Simulation summary

At the GGA-PBE level, Ga3Ag2 in P-3m1, no. 164 (lattice fixed to that of Ni2Ga3) shows a calculated VBM–CBM gap of 0.0 eV. At the HSE level, Zn4KAs3 in P4/mmm, no. 123 shows a calculated VBM–CBM gap of 0.8 eV. Experiment gives Cd0.5Zn0.5S0.5Se0.5 (wurtzite, P63mc) a band gap of 2.45 eV (film, 300 K, optical transmission). At the HSE06@PBE level, ZnCdSSe in P3m1, no. 156 (-0.8% strain applied along the [0001] axis) shows a calculated VBM–CBM gap of 1.6 eV. At the PBE0@PBE level, W2S3Se in Cm (at 2 GPa) shows a calculated VBM–CBM gap of 1.8 eV.